| compound | symmetry | case | method | remark | result | measured |
|---|---|---|---|---|---|---|
| In4GaAl2Sb7 | R3m | - | DFT-LDA | - | volume 32 Å³/atom | - |
| TiTaNbN3 | C2/m | - | DFT (PBEsol) | - | density of states within about 0.4 eV of the Fermi level 0.427 states/eV per atom; energy relative to the Imm2 order 1.288 meV/atom | - |
| trigonal Mo2S2SeTe | P3m1 | +1% (0001) biaxial strain | rVV10 | - | lowest optical phonon at the zone centre (negative if imaginary) 24.57 cm⁻¹ | - |
| alpha-sodium cobalt oxide | - | - | GW (G₀W₀@PBEsol) | - | calculated band gap 1.7 eV | - |
| monoclinic PbCdTe2 | C2/m | - | DFT (PBE) | without LO-TO splitting | top optical phonon 118 cm-1 | - |
| trigonal TiPd6Ge3Si3 | P3m1 | constrained to the TiCo6Ge3Si3 lattice | DFT (PBE) | - | net moment 0.0 μB/atom | - |
| trigonal MnNiAsBr | P3m1 | external pressure of 16 GPa | DFT (PBE) | - | density of states within about 0.2 eV of the Fermi level 0.444 states/eV per atom; mean Fermi velocity 2.987 10⁵ m/s; spin polarisation near the Fermi level 34.90 %; largest spin moment on one atom 3.213 μB | - |
| trigonal Sc4GaAlAs6 | P3m1 | - | HSE03 | - | calculated smallest direct gap 1.411 eV | - |
| trigonal HfNb2CN2 | P3m1 | - | MACE-MPA-0 (machine-learned potential) | without LO-TO splitting | top optical phonon 569 cm-1 | - |
| SnGeSe2 | R-3m | +2.4% uniaxial strain along [11-20] | PET-OMat-S (machine-learned potential) | - | lowest optical phonon at the zone centre (negative if imaginary) -90.48 cm⁻¹ | - |
| tetragonal LiAgO | I4/mmm | - | DFT (PBE) | - | lattice constant a 9.279 Å; lattice constant c 3.815 Å; density 5.291 g/cm³; mean distance to the nearest neighbour 1.999 Å | - |
| CdCl2-type nickel(II) chloride | - | -1% (0001) biaxial strain | TASK | - | largest spin moment on one atom 1.626 μB | unstrained NiCl2 (R-3m): ordered moment = 2.11 μB (for Ni) |
| rhombohedral InSbI6 | R3 | constrained to the BiSbI6 lattice | PBE+D3(BJ) | - | mean distance to the nearest neighbour 2.965 Å; mean distance from the In site to its 6 nearest neighbours 2.956 Å | - |
| trigonal In2Ga3AlAs6 | P3m1 | -0.5% (0001) biaxial strain | r2SCAN meta-GGA | - | energy relative to the unstrained cell 0.644 meV/atom; mean in-plane stress, positive in tension -0.755 GPa | - |
| monoclinic SnC8Si | Cm | - | DFT (PBEsol) | - | density 4.955 g/cm³; mean distance to the nearest neighbour 1.644 Å; lattice constant a 9.242 Å; lattice constant b 2.792 Å; lattice constant c 7.108 Å; β of the conventional cell 117.4 ° | - |
| rhombohedral SbFeNi2O6 | R3 | -2% (0001) biaxial strain | PET-OMat-S (machine-learned potential) | - | energy relative to the unstrained cell 9.185 meV/atom; mean in-plane stress, positive in tension -6.896 GPa | - |
| tetragonal Ba2ZrTiO6 | P4mm | -2% (110) biaxial strain | rigid-ion Morse (force field) | doubtful | lowest optical phonon at the zone centre (negative if imaginary) 107.7 cm⁻¹ | - |
| tetragonal LaPd2Ge2 | I4/mmm | +3% [100] uniaxial strain | SevenNet-0 (machine-learned potential) | - | volume 20 Å³/atom | - |
| cubic potassium telluride | Fm-3m | external pressure of 2 GPa | r2SCAN meta-GGA | - | lattice constant a 7.892 Å; density 2.780 g/cm³; mean distance to the nearest neighbour 3.418 Å; shortest distance from Te to its first shell of neighbours 3.418 Å; longest distance from Te to its first shell of neighbours 3.418 Å; change in volume -10.38 % | K2Te (fluorite, Fm-3m) at ambient pressure: a = 8.15 Å (X-ray diffraction), density = 2.51 g/cm³ (X-ray) |
| tau-manganese aluminum | - | - | DFT (PBEsol) | - | elastic constant C12 49.61 GPa; elastic constant C13 117.6 GPa; elastic constant C33 163.4 GPa; elastic constant C44 135.3 GPa; largest spin moment on one atom 2.230 μB | MnAl (τ, P4/mmm): ordered moment = 1.94 μB (for Mn) |
| clausthalite (lead(II) selenide) | - | -1% (001) biaxial strain | r2SCAN meta-GGA | - | energy relative to the unstrained cell 2.859 meV/atom; mean in-plane stress, positive in tension -1.493 GPa | - |
| GeSi5C6 | P31m | +1% biaxial strain in the (10-10) plane | HSE06 hybrid DFT | - | calculated band gap 3.2 eV | - |
| orthorhombic Ga2AlN3 | Immm | -0.5% [001] uniaxial strain | r2SCAN meta-GGA | - | hole mass (harmonic mean over directions) 0.580 m_e; energy relative to the unstrained cell 0.352 meV/atom; uniaxial stress, positive in tension -2.323 GPa | - |
| rhombohedral In3AlO6 | R3 | - | PBE+D3(BJ) | - | lowest optical phonon at the zone centre (negative if imaginary) 128.0 cm⁻¹ | - |
| rhombohedral La2GaInO6 | R-3 | - | DFT (PBE) | - | calculated band gap 3.7 eV | - |
| cubic zirconium dialuminide | Fd-3m | - | PET-MAD-S 1.6 (machine-learned potential) | - | bulk modulus 111 GPa | - |
| monoclinic TiTa2NbC4 | C2/m | +1% [100] uniaxial strain | DFT (PBEsol) | - | volume 11 Å³/atom | - |
| trigonal TiNb3Al2C2 | P3m1 | (0001)-plane biaxial strain: +2.4%, cell clamped out of plane | DFT (PBE) | - | calculated band gap 0.0 eV | - |
| rhombohedral BiAlO3 | R3c | -2.25% (0001) biaxial strain | DFT-LDA | - | mean electron mass 0.34 m_e | - |
| rhombohedral BaCr2Mo2O11 | R-3m | - | r2SCAN meta-GGA | - | net moment 0.0 μB/atom | - |
| trigonal CuCo5O6 | P3m1 | external pressure of 8 GPa | vdW-DF-C09 | - | calculated band gap 0.0 eV | - |
| orthorhombic BaCaHfZrO6 | Pmmm | external pressure of 9 GPa | PET-MAD-S 1.6 (machine-learned potential) | - | volume 14 Å³/atom | - |